Calculated properties

[PBEsol] lead tin zinc telluride PbSn2ZnTe4 (P4mm, #99), at 6 GPa: DOS within ~0.2 eV of EF = 0.243 states/eV per atom
[r2SCAN+rVV10] Pt2NiCo3 (C2/m): DOS within ~0.2 eV of EF = 0.896 states/eV per atom, electron spin polarization in an energy window around EF = -68.23 %, maximum local spin moment = 2.071 Bohr magnetons
[PBEsol] intermetallic RhPt5 (P4/mmm, #123), +4.5% biaxial strain in the (001) plane: DOS within ~0.2 eV of EF = 1.809 states/eV per atom, energy difference ΔE with respect to the unstrained lattice = 45.20 meV/atom, direction-averaged in-plane stress σip (positive for tension) = 9.005 GPa
[optB88-vdW] manganese bismuth phosphide Mn6Bi2P (P-62m, #189), spins alternating (0001) planes: DOS within ~0.2 eV of EF = 1.092 states/eV per atom, electron spin polarization in an energy window around EF = -19.79 %, maximum local spin moment = 3.089 Bohr magnetons
[HSE06] intermetallic Ti4Mo3 (Cm, #8), +2% biaxial strain in the (010) plane: DOS within ~0.2 eV of EF = 0.763 states/eV per atom, energy difference ΔE with respect to the unstrained lattice = 11.50 meV/atom, direction-averaged in-plane stress σip (positive for tension) = 5.363 GPa
[WC] titanium niobium antimonide Ti2NbSb (Ama2, #40), -1.5% biaxial strain in the (001) plane: DOS within ~0.2 eV of EF = 1.318 states/eV per atom
[MGGAC] platinum scandium tin oxide PtSc2SnO6 (R3, #146): DOS within ~0.2 eV of EF = 0.711 states/eV per atom
[LDA (VWN)] SbPTe (P4/nmm) (remark: doubtful): DOS within ~0.2 eV of EF = 0.598 states/eV per atom
[PBEsol] intermetallic La4AgAuGa4 (Cm, #8): DOS within ~0.2 eV of EF = 0.826 states/eV per atom
[PBEsol] HgSnBi2 (Fm-3m), at 1.5 GPa (remark: doubtful): DOS within ~0.2 eV of EF = 0.639 states/eV per atom, mean carrier speed at the Fermi energy = 8.473 10⁵ m/s
[PBEsol] tantalum vanadium silicide Ta5VSi4 (P4/m, #83): DOS within ~0.2 eV of EF = 0.662 states/eV per atom
[WC] D022 TaPd3 (I4/mmm), +1.6% uniaxial strain along [100]: DOS within ~0.2 eV of EF = 0.374 states/eV per atom, mean carrier speed at the Fermi energy = 5.185 10⁵ m/s
[vdW-DF-cx] intermetallic TaTi5Pt2 (P-4m2, #115), on the lattice of TaTi5Fe2: DOS within ~0.2 eV of EF = 0.887 states/eV per atom
[HSEsol] LaEuAg2Cu2Ge4 (C222, #21): DOS within ~0.2 eV of EF = 0.234 states/eV per atom, electron spin polarization in an energy window around EF = 5.10 %, maximum local spin moment = 6.930 Bohr magnetons
[HSE06] intermetallic Co4PtPd2Ni3 (P4mm, #99), at 5 GPa (remark: doubtful: the run may have ended in a false, metastable or unconverged electronic or spin state): DOS within ~0.2 eV of EF = 0.475 states/eV per atom, electron spin polarization in an energy window around EF = -52.66 %, maximum local spin moment = 2.219 Bohr magnetons
[MS1] rubidium praseodymium selenide RbPrSe2 (R-3m, #166) (remark: doubtful: the run may have ended in a false, metastable or unconverged electronic or spin state): DOS within ~0.2 eV of EF = 0.751 states/eV per atom, mean carrier speed at the Fermi energy = 0.420 10⁵ m/s, maximum local spin moment = 1.927 Bohr magnetons
[HSE06] Heusler TiCo2Al (Fm-3m), +3% uniaxial strain along [001] (remark: doubtful): DOS within ~0.2 eV of EF = 0.202 states/eV per atom, electron spin polarization in an energy window around EF = 97.54 %, maximum local spin moment = 1.096 Bohr magnetons [experiment: unstrained TiCo2Al (Fm-3m): ordered moment 0.35 μB (for Co)]
[PBEsol] Mn2RhAuSb2 (P-4m2): DOS within ~0.2 eV of EF = 0.314 states/eV per atom, electron spin polarization in an energy window around EF = 76.56 %, maximum local spin moment = 3.719 Bohr magnetons
[LAK] intermetallic CrIr5 (P-62m, #189): DOS within ~0.2 eV of EF = 0.780 states/eV per atom
[r²SCAN] Sc3CuO (Cmcm), at 3 GPa: DOS within ~0.2 eV of EF = 0.820 states/eV per atom
[PBEsol] PdNiSn4 (P4/mmm), +2.25% uniaxial strain along [001], other dimensions held: DOS within ~0.2 eV of EF = 0.421 states/eV per atom, energy difference ΔE with respect to the unstrained lattice = 4.335 meV/atom, uniaxial stress (tension positive) = 3.000 GPa
[PBEsol+SOC] intermetallic Re3Pt (Pm-3m, #221), on the lattice of Mn3Pt: DOS within ~0.2 eV of EF = 0.722 states/eV per atom
[PBEsol+SOC] intermetallic V5MnFe4 (P4/mmm, #123): DOS within ~0.2 eV of EF = 1.187 states/eV per atom, maximum local spin moment = 0.934 Bohr magnetons, maximum magnitude of the site-projected orbital moment = 0.014 Bohr magnetons
[r²SCAN] nickel indium sulfide NiIn2S4 (I-4, #82): DOS within ~0.2 eV of EF = 0.264 states/eV per atom, electron spin polarization in an energy window around EF = -99.93 %, maximum local spin moment = 1.298 Bohr magnetons
[HSE06] Y2TeS (R-3m, #166): DOS within ~0.2 eV of EF = 0.241 states/eV per atom, mean carrier speed at the Fermi energy = 3.998 10⁵ m/s, shear modulus (VRH average) = 38.78 GPa, Hill Young's modulus EH = 99.92 GPa, ΔE relative to P63/mmc = 39.34 meV/atom, ν (Hill average) = 0.288
[LDA] chromium iron sulfide CrFe3S4 (P-43m, #215): DOS within ~0.2 eV of EF = 0.873 states/eV per atom, electron spin polarization in an energy window around EF = 2.04 %, maximum local spin moment = 0.331 Bohr magnetons
[PBEsol] WHf2Si2C5 (R3m, #160): DOS within ~0.2 eV of EF = 0.260 states/eV per atom
[HSE06] HfMoCo2Si4 (Pmmm): DOS within ~0.2 eV of EF = 0.272 states/eV per atom, shear modulus (VRH average) = 38.01 GPa, Hill Young's modulus EH = 106.7 GPa, ν (Hill average) = 0.404, vL (polycrystal) = 5.431 km/s, polycrystalline transverse sound velocity = 2.181 km/s
[r²SCAN] vanadium manganese silicide V3Mn4Si (R-3m, #166) (remark: doubtful): DOS within ~0.2 eV of EF = 0.382 states/eV per atom, electron spin polarization in an energy window around EF = -85.27 %, maximum local spin moment = 1.414 Bohr magnetons
[LDA] Ba3NiN2O (P4/mmm, #123): DOS within ~0.2 eV of EF = 0.518 states/eV per atom, electron spin polarization in an energy window around EF = 2.40 %, maximum local spin moment = 0.637 Bohr magnetons
[PBEsol] CoAgCu2Al6 (P3m1): DOS within ~0.2 eV of EF = 0.196 states/eV per atom, shear modulus (VRH average) = 75.45 GPa, Hill Young's modulus EH = 187.2 GPa, second-order elastic constant C11 = 215.3 GPa, second-order elastic constant C12 = 82.71 GPa, second-order elastic constant C13 = 53.29 GPa
[r²SCAN] intermetallic Pd2Co3Pt2Ni (I-4m2, #119), +1.5% biaxial strain in the (100) plane (remark: doubtful: the cells may differ in a second way, such as a distortion that only some of them made, so their differences needn't come from the stated change): DOS within ~0.2 eV of EF = 0.903 states/eV per atom